Simulation summary

1. Al3YO6 (R3), uniaxially strained by +2.25% along [0001], zero transverse strain: HISS calculated band gap 8.14 eV
2. AlSeH (P1), lattice parameters set to GaSeH values: HISS calculated band gap 2.73 eV
3. CoPt2Cu3 (Cmcm): DFT-HSE06 calculated band gap 0.00 eV
4. Ga3InPAs3 (R3m), uniaxially strained by +3% along [1-100], zero transverse strain: DFT-HSE06 calculated band gap 0.63 eV
5. Cu2TlKBrCl3 (P1): DFT-HSE06 calculated band gap 4.01 eV
6. NaKRbFrOBr2 (Imm2): DFT-HSE06 calculated band gap 2.49 eV
7. AlCuNiNb (P-6m2): PBEsol+DMFT calculated band gap 0.00 eV
8. LiTaO3 (lithium tantalate) (Pm-3m): DD-RSH-CAM calculated band gap 4.75 eV; vs experiment: LiTaO3 (R3c): band gap = 4.5 eV (UV absorption edge)